Simulation summary

ScSbSeTe<sub>2</sub>, neutral selenium-on-antimony antisite in a sheet, supercell size: 35 atoms, reference: pure elements; r²SCAN+rVV10 (remark: doubtful: it includes the strain energy of another functional's geometry); formation enthalpy 1.74 eV
In<sub>3</sub>Se<sub>2</sub>S (Cm), sheet, 1 ML; PBE+D3(BJ); calculated bandgap energy 1.73 eV
ZrHf<sub>3</sub>O<sub>8</sub> (Pmm2), yttrium-on-hafnium substitution (site 2 of 2), 1-in-6 replacement; DFT-PBEsol; lattice parameter a 3.589 Å; lattice parameter b 7.227 Å; lattice constant c 5.150 Å; average distance from the dopant site to its 4 nearest neighbors 2.238 Å; relative change in mean atomic volume 2.449 %
MoWN<sub>2</sub> (P3m1), neutral nitrogen monovacancy (site 2 of 4), cell size N<sub>atoms</sub> = 32; DFT-PBEsol; mean density of states in a window of roughly ±0.4 eV centred on E<sub>F</sub> 0.404 states/eV per atom
SnCd2Se2Te (P3m1), (11-20) surface, 4.2 Å film; DFT-PBEsol; mean nearest-neighbour distance 2.631 Å; film thickness t from the outermost nuclear positions 3.035 Å; shortest interatomic distance 2.531 Å
GaAlNAs (P3m1); DFT-PBEsol; mean density of states in a window of roughly ±0.4 eV centred on E<sub>F</sub> 0.136 states/eV per atom
CuAlTe<sub>2</sub> (copper aluminum ditelluride) (R-3m), (11-20) facet, film thickness 4.0 Å; DFT-PBEsol; ionization potential (IP) 5.24 eV
Mg4SSeTe2 (Pmm2); HSE03; calculated bandgap energy 2.45 eV
hexagonal close-packed lithium, (0001) facet, film thickness 5.1 Å; DFT (LDA); electron work function 3.45 eV [experimental value: Li (Im-3m): work function 2.9 eV]
PtPd<sub>2</sub>TiSi<sub>3</sub>Ge (Pm); DFT-PBEsol (remark: doubtful: the cell and its end members may not have kept one structure); E<sub>mix</sub> (ref. TiPt<sub>3</sub>Si<sub>3</sub>Ge and TiPd<sub>3</sub>Si<sub>3</sub>Ge, both Pm) 18.40 meV/atom
Au<sub>2</sub>Ti (I4/mmm), (001) facet, film thickness 12.7 Å; WC (remark: doubtful: it includes the strain energy of another functional's geometry); E<sub>surf</sub> 1.93 J m⁻²
CaMg9Co2 (P6/mmm); DFT (LDA) (remark: doubtful: it includes the strain energy of another functional's geometry); formation enthalpy 0.16 eV/atom
BiSb<sub>3</sub>Te<sub>6</sub>, neutral tellurium-on-antimony antisite (site 1 of 3) in a sheet, cell size N<sub>atoms</sub> = 20; DFT (LDA) (remark: doubtful); electron work function 4.78 eV
Mn<sub>3</sub>MgLi<sub>2</sub>O<sub>8</sub> (R-3m), neutral lithium-on-manganese antisite, cell size N<sub>atoms</sub> = 28; vdW-DF; total spin magnetic moment of the cell 12 μ_B; maximum local spin moment 2.761 μ_B
α-SnO (P4/nmm), neutral Sn vacancy, 32-atom cell, O-rich; r²SCAN+rVV10; formation enthalpy -0.99 eV
BiSbSe3 (R3m), sheet, 3 layers; DFT (LDA); E<sub>vac</sub> − E<sub>CBM</sub> 5.14 eV
KCsHI (P4mm), tellurium-on-iodine substitution, 1-in-8 replacement; optB88-vdW; total spin magnetic moment of the cell 1 μ_B; maximum local spin moment 0.382 μ_B
Nb<sub>3</sub>Zr (Cmmm); DFT-PBEsol; lattice parameter a 3.299 Å; lattice parameter b 4.783 Å; lattice constant c 9.371 Å; density ρ 8.309 g/cm³; mean nearest-neighbour distance 2.795 Å; shortest interatomic distance 2.758 Å
Cd4SSeTe2 (Pm); DFT-PBEsol; lattice parameter a 7.208 Å; lattice parameter b 4.401 Å; lattice constant c 7.620 Å
GaInPSb (P3m1), (11-20) facet, film thickness 8.5 Å; DFT-PBE; mean nearest-neighbour distance 2.522 Å; film thickness t from the outermost nuclear positions 7.682 Å; shortest interatomic distance 2.375 Å
Ti<sub>6</sub>CN<sub>5</sub> (C2/m); optB88-vdW (remark: doubtful: it includes the strain energy of another functional's geometry); formation enthalpy -2.02 eV/atom
Mg<sub>3</sub>As<sub>2</sub> (magnesium arsenide) (P4<sub>2</sub>/nmc), neutral magnesium monovacancy (site 3 of 3), magnesium-rich, 40 atoms/cell; DFT-PBEsol; formation enthalpy 3.31 eV
Ge<sub>3</sub>N<sub>4</sub> (germanium nitride) (P31c), neutral germanium monovacancy (site 1 of 2), cell size N<sub>atoms</sub> = 28; mBJ; total spin magnetic moment of the cell 4 μ_B; maximum local spin moment 0.889 μ_B
LiOH, neutral H vacancy in a sheet, 24-atom cell; HSE06@PBE (remark: doubtful); ionization potential (IP) 6.81 eV
CdHg3SeSTe2 (Cm); DFT-PBE; average volume per atom 32.6 A^3/atom
LaRbO<sub>2</sub> (R-3m), (11-20) facet, film thickness 7.5 Å; DFT-PBE; mean nearest-neighbour distance 2.413 Å; film thickness t from the outermost nuclear positions 5.926 Å; shortest interatomic distance 2.243 Å
HfSnSe4 (C2/m); optB86b-vdW (remark: doubtful); mean density of states in a window of roughly ±0.4 eV centred on E<sub>F</sub> 0.241 states/eV per atom
W<sub>3</sub>Ge<sub>2</sub>Si<sub>4</sub> (C2/m), (001) facet, film thickness 13.7 Å; DFT-PBEsol (remark: doubtful: it includes the strain energy of another functional's geometry); E<sub>surf</sub> 2.19 J m⁻²
alpha-molybdenum disilicide (I4/mmm), (001) facet, film thickness 15.6 Å; DFT-PBEsol; mean nearest-neighbour distance 2.559 Å; film thickness t from the outermost nuclear positions 14.14 Å; shortest interatomic distance 2.503 Å
Al<sub>4</sub>Ga<sub>2</sub>AsPSb<sub>4</sub> (P3m1); PET-OMat-S+D3(BJ) (machine-learned potential); formation enthalpy -0.16 eV/atom
AlGaCo<sub>2</sub> (P4/mmm), (110) facet, film thickness 8.1 Å; DFT-PBE; mean density of states in a window of roughly ±0.2 eV centred on E<sub>F</sub> 0.773 states/eV per atom
Li2BiNbO6 (R-3), (11-20) surface, 5.1 Å film; HSE06@PBE; calculated minimum direct band gap 2.819 eV